Simulation summary

Cu$_{16}$Zn$_8$Sn$_7$WS$_{32}$ (I$\bar{4}$)
functional: DFT (r2SCAN)
volume: 20 Å³ per atom

Y$_3$Bi$_2$Te (Immm)
functional: r²SCAN+rVV10
volume: 30 Å³ per atom

α-NaFeO2-type SrHfN$_2$
functional: r²SCANh
volume: 14 Å³ per atom

MgZn2-type BaMg$_2$
functional: r²SCANh
volume: 34 Å³ per atom
experimental value: volume 34.04 Å³/atom (293 K, diffraction)

Ti$_3$Sn$_2$O$_{10}$ (P$\bar{4}$2$_1$m)
functional: DFT (r2SCAN)
volume: 11 Å³ per atom

Sc$_5$Ni$_4$Si$_6$ (Immm)
functional: DFT (PBEsol)
volume: 15 Å³ per atom

ScPtCu$_2$ (I4/mmm)
functional: DFT (r2SCAN)
volume: 14 Å³ per atom

Ti2TaC3 (Pnma)
functional: DFT (r2SCAN)
volume: 10 Å³ per atom

Zn$_7$Ni$_8$SnO$_{16}$ (R$\bar{3}$m)
functional: r²SCAN+U
volume: 10 Å³ per atom

calcium hydroxychloride (Ca(OH)Cl) (P6$_3$mc)
functional: r²SCAN+rVV10
volume: 16 Å³ per atom

LaTiGe (P4/nmm)
functional: DFT (r2SCAN)
volume: 24 Å³ per atom

MoAs$_4$ (C2/c)
functional: DFT (r2SCAN)
volume: 20 Å³ per atom

NaSb$_5$O$_8$ (P$\bar{1}$)
functional: hybrid DFT (HSE06)
volume: 18 Å³ per atom
experimental value: volume 16.66 Å³/atom (diffraction)

PtSn$_2$ (Pnnm)
functional: DFT (r2SCAN)
volume: 24 Å³ per atom
experimental value: PtSn2 (Fm-3m): volume 22.19 Å³/atom (diffraction)

anglesite (PbSO4) (Pnma)
functional: DFT (r2SCAN)
volume: 13 Å³ per atom

BaWO4 (P21/c)
functional: DFT (r2SCAN)
volume: 15 Å³ per atom

LiSr$_2$Fe$_2$N$_3$ (C2/c)
functional: DFT (r2SCAN)
volume: 15 Å³ per atom

MoMnAs$_2$ (P2$_1$/m)
functional: DFT (r2SCAN)
volume: 17 Å³ per atom

Ac$_5$C$_2$Br$_9$ (P$\bar{1}$)
functional: DFT (r2SCAN)
volume: 31 Å³ per atom

BiMg$_2$FeO$_6$ (R3)
functional: r²SCAN+rVV10
volume: 11 Å³ per atom

ZrCo$_5$Si$_3$ (P6$_3$/m)
functional: DFT (r2SCAN)
volume: 12 Å³ per atom

AgAlSiSe$_4$ (I$\bar{4}$)
functional: r²SCAN+rVV10
volume: 24 Å³ per atom

rosiaite-type calcium metaantimonate
functional: r²SCAN+rVV10
volume: 13 Å³ per atom
experimental value: volume 13.27 Å³/atom (294 K, diffraction)

Y$_6$Mg$_5$Sn (Cmmm)
functional: DFT (r2SCAN)
volume: 27 Å³ per atom